With r²SCAN, we obtain for SnGe2Si3N8 (Pm, no. 6) (+2.4% biaxial strain in the (010) plane) a min. optical phonon freq. at Γ (imag. as negative) of 94.01 1/cm, a ⟨ε_∞⟩ of 4.666 and a static refractive index n(0) averaged over directions of 2.160.

With PET-OMat-S (machine-learned potential), we obtain for Nb4VN5 (C2/m, no. 12) (remark: not the ground state) a min. optical phonon freq. at Γ (imag. as negative) of -153.2 1/cm.

Calculations on NaBiTi2O6 (P4mm, no. 99) (+1% biaxial strain in the (001) plane) with LDA yield a min. optical phonon freq. at Γ (imag. as negative) of 34.59 1/cm, a ⟨ε_∞⟩ of 6.208, a static refractive index n(0) averaged over directions of 2.492 and a signed birefringence (n_ε − n_ω) of -0.069. When NaBiTi2O6 (alloy, R3c) is measured, the refractive index is 2.321 (film, transmission fringes).

Calculations on Pb2ZrTiO6 (P4mm, no. 99) (+2.4% biaxial strain in the (001) plane, other dimensions held) with PET-OMat-S (machine-learned potential) yield a min. optical phonon freq. at Γ (imag. as negative) of -102.5 1/cm.

Calculations on Mg2GeSiN4 (Pc) (at 5 GPa) with r²SCAN yield a min. optical phonon freq. at Γ (imag. as negative) of 176.1 1/cm, a ⟨ε_∞⟩ of 4.298 and a static refractive index n(0) averaged over directions of 2.073.

With GFN1-xTB (tight binding), we obtain for B1 InN (+1.5% uniaxial strain along [001]) a min. optical phonon freq. at Γ (imag. as negative) of 219.5 1/cm.

With GGA-PBEsol, we obtain for ferroelectric LiNbO3 (at 6 GPa) a min. optical phonon freq. at Γ (imag. as negative) of 160.1 1/cm.

Calculations on SrHgF3 (R3c, no. 161) with PET-MAD-S 1.6 (machine-learned potential) yield a min. optical phonon freq. at Γ (imag. as negative) of -241.8 1/cm.

With PET-OMat-S (machine-learned potential), we obtain for h-BN-type MgO (-0.8% biaxial strain in the (11-20) plane) a min. optical phonon freq. at Γ (imag. as negative) of 284.6 1/cm.

With PET-MAD-S 1.6+D3(BJ) (machine-learned potential), we obtain for BiTeCl (P63mc, no. 186) (+2% biaxial strain in the (0001) plane) a min. optical phonon freq. at Γ (imag. as negative) of 20.61 1/cm.

Calculations on KRbSn2O3 (R-3m) (-0.8% biaxial strain in the (0001) plane) with LDA yield a min. optical phonon freq. at Γ (imag. as negative) of -99.76 1/cm.

Calculations on GeSi3O8 (C2, no. 5) with LDA yield a min. optical phonon freq. at Γ (imag. as negative) of 83.05 1/cm.

With PET-MAD-S 1.6 (machine-learned potential), we obtain for TiN (+1.5% shear strain between [001] and [110]) a min. optical phonon freq. at Γ (imag. as negative) of 534.2 1/cm.

With GGA-PBE, we obtain for a freestanding sheet of CuGaSSe a min. optical phonon freq. at Γ (imag. as negative) of -32.51 1/cm.

Calculations on Mg2CdZn5S8 (R3m, no. 160) with PET-OMat-S (machine-learned potential) yield a min. optical phonon freq. at Γ (imag. as negative) of 27.11 1/cm.

Calculations on NaMgF3 (Pnma, no. 62) (+2.25% biaxial strain in the (001) plane) with GGA-PBEsol yield a min. optical phonon freq. at Γ (imag. as negative) of 87.43 1/cm, a ⟨ε_∞⟩ of 1.981 and a static refractive index n(0) averaged over directions of 1.408. In experiments on unstrained NaMgF3 (Pnma), the refractive index is 1.364 (at 589 nm, 298 K, mean refractive index in sodium light).